crystal; space group; functional; result; lab value
Si11C13; P6_3cm; HSE06; calculated direct gap Eg^dir 3.73 eV; -
AgAl4O7; C2/m; HSE06; calculated direct gap Eg^dir 1.54 eV; -
RbVMoO6; Pnma; HSE06; calculated direct gap Eg^dir 4.45 eV; -
BN2S2OF7; P2_1/m; HSE06; calculated direct gap Eg^dir 7.54 eV; -
AgPS; Pnma; HSE06; calculated direct gap Eg^dir 1.05 eV; -
KAu; P2_13; HSE06; "calculated direct gap Eg^dir 2.17 eV; calculated band-gap energy (incl. SOC) 1.68 eV"; -
AgSbO3; R-3c; HSE06; "calculated direct gap Eg^dir 1.17 eV; D_calc 7.79 g cm⁻³; energy relative to competing phases 118 meV atom⁻¹"; AgSbO3 (Fd-3m): band gap = 2.3 eV (powder, spectroscopic ellipsometry)
Ge2P2Se6; R-3; HSE06+D3; "calculated direct gap Eg^dir 1.57 eV; D_calc 4.77 g cm⁻³"; Ge2P2Se6 (amorphous): density = 3.9 g/cm³ (glass)
Hf2SnO5; C2/c; HSE06; "calculated direct gap Eg^dir 3.60 eV; D_calc 8.55 g cm⁻³"; -
TiSi3O8; P2; HSE06; "calculated direct gap Eg^dir 6.09 eV; D_calc 2.50 g cm⁻³; energy relative to competing phases 35 meV atom⁻¹"; -
Cs2SnTe4; C2/m; r2SCAN+rVV10; calculated direct gap Eg^dir 1.01 eV; -
Si5O9Te; P2_1; HSE06; "calculated direct gap Eg^dir 4.22 eV; calculated band-gap energy (incl. SOC) 4.20 eV"; -
KBe4P3; Cmcm; r²SCAN; calculated direct gap Eg^dir 1.52 eV; -
Sr2La2NiO7; C2; HSEsol; "calculated direct gap Eg^dir 3.43 eV; calculated band-gap energy (incl. SOC) 3.36 eV; D_calc 6.55 g cm⁻³; energy relative to competing phases 35 meV atom⁻¹"; -
scheelite-type CaZnF4; -; HSE06; calculated direct gap Eg^dir 7.76 eV; -
InS; Pnnm; HSE06; "calculated direct gap Eg^dir 2.65 eV; calculated band-gap energy (incl. SOC) 2.53 eV; D_calc 4.77 g cm⁻³; energy relative to competing phases 18 meV atom⁻¹"; smallest direct gap = 2.58 eV (orthorhombic, single crystal, 10 K, optical absorption), band gap = 1.9 eV (orthorhombic), density = 5.18 g/cm³
CdInF3; Pnma; HSE06; "calculated direct gap Eg^dir 3.23 eV; calculated band-gap energy (incl. SOC) 3.22 eV"; -
ZnAu2O4; I41/amd; HSE06; "calculated direct gap Eg^dir 3.12 eV; calculated band-gap energy (incl. SOC) 2.52 eV"; -
Ca10As2S7; P21/c; HSE06; "calculated direct gap Eg^dir 1.86 eV; calculated band-gap energy (incl. SOC) 1.85 eV"; -
RaCO3; Pnma; HSE06; calculated direct gap Eg^dir 6.29 eV; -
Ca2Y2O5; Cmcm; PBE0; "calculated direct gap Eg^dir 5.93 eV; calculated band-gap energy (incl. SOC) 5.84 eV; D_calc 4.42 g cm⁻³; energy relative to competing phases 60 meV atom⁻¹"; -
Rb8PtTe3; Pm-3m; HSE06+D3; "calculated direct gap Eg^dir 3.02 eV; calculated band-gap energy (incl. SOC) 2.56 eV; D_calc 3.84 g cm⁻³; energy relative to competing phases 71 meV atom⁻¹"; -
TaBr3; Pm-3m; r2SCAN+rVV10; calculated direct gap Eg^dir 1.14 eV; -
SrMnTeO6; P312; HSE06; calculated direct gap Eg^dir 4.37 eV; -
KNa2Sb; Fm-3m; HSE06; "calculated direct gap Eg^dir 1.52 eV; calculated band-gap energy (incl. SOC) 1.33 eV"; band gap = 1.0 eV (cubic, AlCu2Mn type, p-type)
Cu2InGaS4; I-4; HSE06; "calculated direct gap Eg^dir 1.71 eV; calculated band-gap energy (incl. SOC) 1.70 eV"; -
MgSO4; I-4; HSE06; calculated direct gap Eg^dir 7.48 eV; -
SrCa2O3; P-3m1; HSE06; calculated direct gap Eg^dir 5.31 eV; -
Zn4Mn3Ti3O16; R32; HSE06; "calculated direct gap Eg^dir 3.77 eV; D_calc 4.82 g cm⁻³; energy relative to competing phases 10 meV atom⁻¹"; -
LaNb3O9; Pnma; HSE06; calculated direct gap Eg^dir 3.59 eV; -
Mg2CdF6; Pbcn; HSE06; calculated direct gap Eg^dir 6.94 eV; -
BeZnAl2As2Te2; P-42_1m; HSE06; "calculated direct gap Eg^dir 2.39 eV; calculated band-gap energy (incl. SOC) 2.19 eV"; -